Within TM, the barium gold silicide BaAu3Si (space group I4mm) is found to have a calculated band gap of 0.00 eV.

A neutral As-on-In antisite (AsIn) (next to 4 P) in Ga5In3P5As3 (space group Pmm2) (32-site supercell) was studied in r2SCAN meta-GGA, where its mean outward shift of the defect site's first shell of neighbours equals 0.005 Å and its largest shift of a host atom equals 0.014 Å.

The (11-20) surface of Ti2PBi (space group P63/mmc) (9.1 Å slab) was studied in HSE06 hybrid DFT (remark: doubtful: it includes the strain energy of another functional's geometry), where its surface energy equals 1.46 J/m2.

Within HSE06 hybrid DFT, the (100) surface of MnSr2TeO6 (space group I4/m) (5.6 Å slab) (remark: not the ground state) is found to have a largest spin moment on one atom of 2.613 μB.

Within PET-OMat-S+D3(BJ) (machine-learned potential), the zinc thallium indium selenide Zn3TlInSe6 (space group R3) is found to have a bulk modulus of 41 GPa.

A substitutional Se impurity at the B site (SeB) in hexagonal titanium diboride (1 in every 16 substituted) was studied in r2SCAN meta-GGA, where its substitution energy equals 6.69 eV.

A neutral Ni vacancy in MgNi2In (space group P4/mmm) (32-atom cell, from the pure elements) was studied in r2SCAN+rVV10, where its formation energy equals 0.15 eV.

The (110) surface of intermetallic MgAu2Sn (space group Fm-3m) (9.5 Å slab) was studied in r2SCAN meta-GGA, where its density of states within about 0.2 eV of the Fermi level equals 0.337 states/eV per atom.

Within DFT (PBEsol), ZnCu2Sr2O2S2 (space group I4/mmm) is found to have a calculated band gap of 0.71 eV. Measurements on it find a band gap of 2.7 eV.

A neutral As vacancy (VAs) (next to 1 B and 3 Ga) in GaBAs2 (space group P3m1) (36-site supercell) was studied in HISS, where its calculated widest gap near the Fermi level equals 0.348 eV, its calculated gap between filled and empty levels equals 0.348 eV and its largest spin moment on one atom equals 0.419 μB.

Within r2SCAN meta-GGA, ε-indium sulphide is found to have a lattice constant a of 6.603 Å and a lattice constant c of 17.73 Å. In the lab, In2S3 (R-3c) shows a = 6.561, c = 17.57 Å (diffraction).

Within PET-OMat-S (machine-learned potential), TaW4Mo4 (space group I4/mmm) is found to have a formation energy of -0.07 eV/atom.